Calculated properties

## cubic CsKPdI6 (No. 216)
r²SCAN results
E_f: -0.7 eV/atom

## trigonal NaCa3N (No. 156)
r²SCAN results
E_f: -0.5 eV/atom

## LiMgBe4 (F-43m)
r²SCAN results
E_f: 0.1 eV/atom

## Nd2Hf2O7 (Fd-3m)
r²SCAN results
E_f: -3.8 eV/atom

## cubic Ca2Si
HSE06 results
E_f: -0.5 eV/atom
lab value: Ca2Si (Pnma): formation enthalpy -168 kJ/mol (powder, 298 K, Knudsen effusion mass spectrometry and microbalance)

## tetragonal LiIrPtIn4 (No. 123)
r²SCAN results
E_f: -0.5 eV/atom

## orthorhombic MoO3·H2O (No. 36)
r²SCAN+rVV10 results
E_f: -1.7 eV/atom
lab value: MoO3(H2O)1 (hexagonal): formation enthalpy -1072 kJ/mol (298 K)

## NaZr2Se3Br3 (P31m)
r²SCAN+rVV10 results
E_f: -1.5 eV/atom